Calculated properties

## antimony monophosphide (SbP), free-standing 2D crystal
DFT-r2SCAN results
EA: 3.7 eV

## Ca$_{6}$N$_{2}$PSb [P4/mmm, No. 123], lattice parameters set to Ca$_{6}$N$_{2}$PAs values
PBE0@PBE results
calculated lowest direct band-gap energy E$_{dir}$: 2.140 eV

## In$_{2}$SSe, free-standing 2D crystal, uniaxially strained in-plane by +2%, normal to a shortest lattice vector
DFT-PBEsol results
strain energy per atom: 2.148 meV per atom
σ$_{2D}$ (uniaxial, tensile positive): 1.035 N/m

## H$_{3}$VZr [Cmcm, No. 63]
MACE-MPA-0 (machine-learned potential) results
remark: doubtful: it relaxed to a cell whose proportions differ from the given one's by over 8%
compression modulus: 141 GPa

## MoReS$_{2}$Te$_{2}$ [Pmn2$_{1}$, No. 31]
r2SCAN+D3(BJ) results
volumetric mass density: 7.733 g/cm³
average nearest-neighbor distance ⟨d$_{NN}$⟩: 2.491 angstrom
unit-cell edge length a: 3.258 angstrom
unit-cell edge length b: 6.066 angstrom
length of lattice vector c: 13.07 angstrom
mean bond length between the Mo site and its 8 nearest neighbours: 2.664 angstrom

## InGaSb2 [P3m1]
DFT-PBEsol results
average volume per atom: 32 Å3/atom

## Zr10Cr3Ge [Ama2]
DFT-PBE results
enthalpy of formation: 0.0 eV per atom

## GeO$_{4}$Si [C222$_{1}$, No. 20], under biaxial strain of +3% in the (001) plane
SCAN results
calculated lowest direct band-gap energy E$_{dir}$: 4.900 eV

## AlLa$_{3}$O$_{9}$Ti$_{2}$ [P4/mmm, No. 123], under biaxial strain of +1% in the (100) plane
PET-MAD-S 1.6 (machine-learned potential) results
strain energy per atom: 2.519 meV per atom
average in-plane stress (σ$_{xx}$ + σ$_{yy}$)/2 (tensile > 0): 3.428 GPa

## Au3Cd [Fm-3m]
DFT-r2SCAN results
DOS within ~0.2 eV of E$_{F}$: 0.265 states/eV per atom

## B4 magnesia
DFT-r2SCAN results
remark: doubtful
average nearest-neighbor distance ⟨d$_{NN}$⟩: 1.968 angstrom
length of lattice vector c: 5.024 angstrom

## ClH$_{2}$LiO [Cmcm, No. 63], under biaxial strain of +0.75% in the (100) plane
PET-OMat-S (machine-learned potential) results
average volume per atom: 11 Å3/atom
experimental value: unstrained ClH2LiO (Cmcm): volume 11.26 Å³/atom (173 K, diffraction)